Calculated properties

At the rev-vdW-DF2 level, CdPbO₂ in P4mm (under an applied pressure of 1.5 GPa) (remark: doubtful) shows a hole effective mass m_h* harmonically averaged over directions of 0.647 m_e.
According to PBEsol, PdAg₂ZnAl₄ in Amm2 (ε_biax = -1.6% in the (010) plane) has a volume of 15.6 Å³ per atom.
At the r2SCAN level, LiNbO₃ in Pnma (remark: doubtful: it includes the strain energy of another functional's geometry) shows a heat of formation of -2.67 eV atom⁻¹. Experiment gives LiNbO3 (R3c) a formation enthalpy of -1338 kJ/mol.
According to PET-OMAD-S+D3(BJ) (machine-learned potential), luzonite-type InGa₃As₄ (+2.4% biaxial (001) strain at constant perpendicular cell length) has a strain energy E_s of 11.53 meV atom⁻¹ and an average in-plane stress (σ_xx + σ_yy)/2 (tensile > 0) of 3.110 GPa.
At the PET-OMAD-S (machine-learned potential) level, WMoRu6 in P-6m2 (-2% uniaxial strain along [0001]) shows a strain energy E_s of 8.334 meV atom⁻¹ and a uniaxial stress σ (positive in tension) of -9.694 GPa.
At the PBEsol level, a 2D form of GaSe (keeping the GaTe lattice) shows an electron band mass of 0.19 m_e.
According to LDA, YScAl₂N₄ in P2/m has a compression modulus of 226 GPa.
At the LDA level, α-Sn in Fd-3m shows a volume of 33.0 Å³ per atom. When it is measured, the volume is 34.19 Å³/atom (diffraction).
At the PBE level, HgMnTe2 in R3m (on the lattice of CdMnTe2) shows a ⟨d_NN⟩ of 2.768 angstrom and an average Hg-site bond length (4 nearest neighbors) of 2.865 angstrom.
At the PBE level, FePtNi₆ in P4/mmm (+3% [110] uniaxial strain, lateral dimensions fixed) shows a computed bandgap of 0.00 eV.
According to GFN1-xTB (tight binding), Sn₂Si₃Ge₅ in I4̄m2 (+2.4% biaxial (001) strain at constant perpendicular cell length) has a strain energy E_s of 13.43 meV atom⁻¹ and an average in-plane stress (σ_xx + σ_yy)/2 (tensile > 0) of 3.382 GPa.
At the PBEsol level, Ca3GeS in Imma (-4.5% uniaxial strain along [010], other dimensions held) shows a strain energy E_s of 12.11 meV atom⁻¹ and a uniaxial stress σ (positive in tension) of -3.344 GPa.
According to HSE06, a 2D form of ScSbSeTe₂ has a computed minimum direct energy gap of 1.694 eV.
According to PBE, CsCuI₃ in P6₃/mmc has a frequency of the lowest Γ-point optical mode (negative values denote imaginary frequencies) of -32.39 cm⁻¹.
According to PBEsol, LN-type ZnSnO₃ (uniaxial strain ∥ [112̄0]: -1%) has a volume of 11.3 Å³ per atom.
At the RPBE level, B3 AlP (remark: without LO-TO splitting) shows an ω_max(Γ) of 420 cm⁻¹. In the lab, it shows a zone-centre TO phonon of 439 cm⁻¹ (sphalerite, 298 K).